Computed values

We ran HSE06+D3(BJ) on SO₂ in P2₁ and found that its computed band gap is 4.01 eV.

As measured, unstrained C5FeO5 (C2/c) has a volume of 16.01 Å³/atom (diffraction). We ran PET-MAD-S 1.6+D3(BJ) (machine-learned potential) on C₅FeO₅ in C2/c ((100) plane strained biaxially by -2.4%) and found that its volume is 14.5 Å³/atom.

We ran N12-SX on Ga₂InPAs₂ in P3m1 ((0001) plane strained biaxially by +3%) and found that its computed band gap is 0.88 eV.

We ran WC on HfCuGeSi in P4/nmm (remark: doubtful: it includes the strain energy of another functional's geometry) and found that its formation energy is -0.48 eV/atom.

We ran r²SCAN on the Pd-Ni-Sn compound Pd₂NiSn₄ in R3̄m (+4.5% [11̄00] uniaxial strain) and found that its lattice constant a is 4.328 Å, its density is 8.666 g/cm³, its mean distance to the nearest neighbour is 2.640 Å and its mean transverse strain is -1.674 %.

We ran PET-MAD-S 1.6 (machine-learned potential) on RbZnP (rubidium zinc phosphide) in P6̄m2 and found that its formation energy is -0.57 eV/atom.

When Ti₁₂CO₃N₂ in Cmm2 is calculated with DFT-LDA, the density of states within about 0.4 eV of the Fermi level is 0.568 states/eV per atom.

We ran TM on USiS in P4/nmm and found that its computed band gap is 0.00 eV.